Task: estimate the r2SCAN result for In5SbAs4 (I4/mmm).
Answer: a 4.083 angstrom, lattice parameter c 28.89 angstrom, crystal density 6.865 g/cm³, ⟨dNN⟩ 2.826 angstrom, shortest Sb–neighbor distance in the first coordination shell 2.887 angstrom and d_max from Sb to its first coordination shell 3.037 angstrom

Q: What does r2SCAN give for tetragonal Al₃N₂As (I4̄m2) (+0.75% (001) biaxial strain)?
A: The a is 3.459 angstrom, the lattice parameter c is 13.76 angstrom, the crystal density is 3.710 g/cm³, the ⟨dNN⟩ is 2.024 angstrom, the shortest As–neighbor distance in the first coordination shell is 2.341 angstrom and the d_max from As to its first coordination shell is 2.341 angstrom.

Task: estimate the r2SCAN result for La4BiS7 (P-4m2) (at 1 GPa).
Answer: a 4.096 angstrom, lattice parameter c 17.10 angstrom, crystal density 5.724 g/cm³, ⟨dNN⟩ 2.900 angstrom, shortest Bi–neighbor distance in the first coordination shell 2.897 angstrom and d_max from Bi to its first coordination shell 2.897 angstrom

Task: estimate the r2SCAN result for monoclinic Au₆Sn₅ (C2/c).
Answer: a 12.04 angstrom, b-axis length 7.586 angstrom, lattice parameter c 10.97 angstrom, crystal density 11.87 g/cm³, ⟨dNN⟩ 2.755 angstrom and β (conventional cell) 97.45 °

Task: estimate the r2SCAN result for tetragonal Ti₃MoCo₂Cu₂ (P4mm).
Answer: a 4.289 angstrom, lattice parameter c 5.822 angstrom, crystal density 7.510 g/cm³ and ⟨dNN⟩ 2.514 angstrom

Q: What does r2SCAN+D3(BJ) give for trigonal TaSn₃S₂Se₆ (P3m1) (at a pressure of 1.5 GPa)?
A: The a is 3.685 angstrom, the lattice parameter c is 23.89 angstrom, the crystal density is 6.353 g/cm³, the ⟨dNN⟩ is 2.626 angstrom, the shortest Sn–neighbor distance in the first coordination shell is 2.578 angstrom and the d_max from Sn to its first coordination shell is 2.671 angstrom.

Task: estimate the HSE06+D3 result for orthorhombic CClN (Pmmn) (at a pressure of 1.5 GPa).
Answer: a 3.672 angstrom, b-axis length 5.410 angstrom, lattice parameter c 5.568 angstrom, crystal density 1.846 g/cm³, ⟨dNN⟩ 1.304 angstrom and shortest N–neighbor distance in the first coordination shell 1.156 angstrom
In the lab, CClN (Pmmn) shows a = 3.977, b = 5.684, c = 5.74 Å (diffraction, on the paper's own axes).

Task: estimate the r2SCAN result for tetragonal YBa₂Ag₃O₆ (P4/mmm).
Answer: a 4.064 angstrom, lattice parameter c 12.38 angstrom, crystal density 6.360 g/cm³, ⟨dNN⟩ 2.220 angstrom, shortest Ag–neighbor distance in the first coordination shell 2.023 angstrom and d_max from Ag to its first coordination shell 2.044 angstrom